We ran PBEsol+DMFT on TiNiGe half-Heusler and found that its calculated band gap is 0.53 eV. When ordered CdS0.25Se0.25Te0.5 (Pmmm) is calculated with MS2, the calculated band gap is 0.00 eV. When Ba5Ta4O15 (P-3m1) is measured, the optical gap is 3.97 eV (hexagonal layered perovskite, powder, 298 K, UV-vis diffuse reflectance). We ran HSE06 hybrid DFT on Ba5Ta4O15 (P-3m1) and found that its calculated band gap is 4.59 eV. We ran DFT (PBEsol) on the (110) surface of ordered PbSnS1.5Se0.5 (P4mm) (11.7-Å-thick slab) and found that its calculated band gap is 0.79 eV. When the (11-20) surface of ordered BaAgAs0.5Sb0.5 (P-6m2) (9.4-Å-thick slab) is calculated with HISS, the calculated band gap is 1.21 eV. We ran HSE06 hybrid DFT on a (001)-cut slab of HfSnO4 (slab thickness of about 10 Å, surface indexed in the ordered cell) and found that its calculated band gap is 3.99 eV. We ran vdW-DF2 on Pt4CuGa (C2/m) and found that its calculated band gap is 0.00 eV. We ran MVS on the (11-20) surface of Hf2C (R-3m) (8.2 Å film) and found that its calculated band gap is 0.00 eV. We ran PBEsol+DMFT on RbKMnF6 (F-43m) and found that its calculated band gap is 3.69 eV. We ran DFT (PBEsol) on the (010) surface of YScFe2CGe2 (Cm) (3.9-Å-thick slab) and found that its calculated band gap is 0.00 eV. We ran AM05 on the (010) surface of ordered Cd0.6Zn0.4S0.6Te0.4 (Cm) (4.2-Å-thick slab) and found that its calculated band gap is 2.61 eV. We ran HSE06 hybrid DFT on the (110) surface of V3PdCu (I4mm) (8.5 Å film) and found that its calculated band gap is 0.00 eV. We ran DFT-LDA on LaRu2Si2N (I4/mmm) and found that its calculated band gap is 0.00 eV. When the (010) surface of TaVWSi6 (Fmm2) (4.0-Å-thick slab) is calculated with HSE06 hybrid DFT, the calculated band gap is 0.00 eV. We ran HSE06 hybrid DFT on the (110) surface of HfMnIr2 (Fm-3m) (6.7-Å-thick slab) and found that its calculated band gap is 0.00 eV. We ran HSE06 hybrid DFT on the (100) surface of Mo2CoB2 (Immm) (11.0-Å-thick slab) and found that its calculated band gap is 0.00 eV. When Ba6SrCa5Mg4 (C2/m) is calculated with r2SCAN meta-GGA, the calculated band gap is 0.00 eV. When Nb3Cd2 (Fmmm) is calculated with r2SCAN meta-GGA, the calculated band gap is 0.00 eV. We ran HISS on the (001) surface of TlIO4 (I4_1/a) (12.6-Å-thick slab) and found that its calculated band gap is 4.43 eV. When a (100)-cut slab of Ti7Nb3 (slab thickness of about 13 Å, surface indexed in the ordered cell) is calculated with DFT (PBEsol), the calculated band gap is 0.00 eV. When a (11-20) film of RhCo3Pt (about 8 Å thick, with Ni for the outermost Rh) is calculated with HISS, the calculated band gap is 0.00 eV. Experimentally, bulk BiSBr (Pnma) has a band gap of 1.95 eV (experimental value quoted from Springer Materials). When a two-dimensional crystal of BiSBr (P2_1/m) (layer count 5) is calculated with HISS, the calculated band gap is 2.40 eV. We ran v2-sregTM on AlP3 (R-3m) and found that its calculated band gap is 0.00 eV. When the (101) surface of Nb5Mo4Al (P4/mmm) (9.5-Å-thick slab) is calculated with HSE06 hybrid DFT, the calculated band gap is 0.00 eV. Experiment gives ZrS2 (P-3m1) a band gap of 1.82 eV. When ZrS2 (P2_1/m) is calculated with HSE06 hybrid DFT, the calculated band gap is 1.82 eV. When Ba2LaAcO4I2 (Amm2) is calculated with HSE06 hybrid DFT, the calculated band gap is 4.59 eV. We ran HSEsol on the (100) surface of Rh2AgGa2 (P4/mbm) (10.6-Å-thick slab) and found that its calculated band gap is 0.00 eV. When Mn2ZnC (P6_3/mmc) is calculated with r2SCAN meta-GGA, the calculated band gap is 0.00 eV. When the (010) surface of CaBi2O4 (C2/m) (8.8 Å film) is calculated with r2SCAN meta-GGA, the calculated band gap is 2.47 eV. When the (100) surface of Y3InS (Cmcm) (5.8-Å-thick slab) is calculated with DFT (PBEsol), the calculated band gap is 0.00 eV. When ordered Cd0.25Hg0.75S (P-43m) is calculated with r2SCAN+D4, the calculated band gap is 0.20 eV. We ran HSE12s on the (11-20) surface of KCaBiI6 (P312) (11.8-Å-thick slab) and found that its calculated band gap is 2.70 eV.